Computed values

tetragonal Ba$_2$O$_6$ScTa (P4/mmm, #123) / HSE06 / theoretical band gap: 2.44 eV [experiment: Ba2O6ScTa (Fm-3m): band gap 4.66 eV (powder, diffuse reflectance)]
hexagonal Al$_3$Mn$_3$Rh$_2$ (P-6m2, #187) / r2SCAN / theoretical band gap: 0.00 eV
GeO2 (P43212) / PBE0 / theoretical band gap: 5.88 eV [experiment: GeO2 (rutile, P42/mnm): band gap 4.68 eV (10 K, optical absorption)]
β-Ge$_3$N$_4$ (P6$_3$/m, #176) / HSE06@PBE / theoretical band gap: 3.14 eV
monoclinic GeO$_8$Si$_3$ (C2, #5), -0.8% biaxial strain in the (001) plane / HSE06 / theoretical band gap: 6.96 eV
tetragonal AlO$_3$Sc (I4/mcm, #140), on the lattice of YAlO3 / PBEsol / theoretical band gap: 2.42 eV
rhombohedral La$_3$Ni$_2$ (R-3, #148) / SCAN / theoretical band gap: 0.00 eV
orthorhombic AgH$_2$LiO$_2$ (Pma2, #28) / PBEsol / theoretical band gap: 1.63 eV
monoclinic AlGa$_3$O$_6$ (Cm, #8), at 5 GPa / HSE06@PBE / theoretical band gap: 4.40 eV [experiment: Al0.5Ga1.5O3 (alloy, monoclinic beta, C2/m): band gap 5.15 eV (film, XPS energy loss onset)]
monoclinic N$_4$NbTa$_2$Ti (P2/m, #10), at 6 GPa / rSCAN / theoretical band gap: 0.00 eV
orthorhombic BCoPd (Ima2, #46) / PW91 / theoretical band gap: 0.00 eV
Mo$_3$S$_8$Ta, free-standing 2D crystal, on the lattice of TaMo3Se8 / PBEsol+SOC / theoretical band gap: 0.00 eV
orthorhombic O$_8$TiZr$_3$ (C222, #21) / PBE / theoretical band gap: 3.01 eV
trigonal As$_3$Ga$_2$In$_2$P (P3m1, #156) / HSE06 / theoretical band gap: 0.92 eV
trigonal Ge$_2$PbSi (P3m1, #156), +0.8% biaxial strain in the (0001) plane / PBEsol / theoretical band gap: 0.00 eV
In5ScN6 (P31m), on the lattice of In5AlN6 / HSE06 / theoretical band gap: 1.83 eV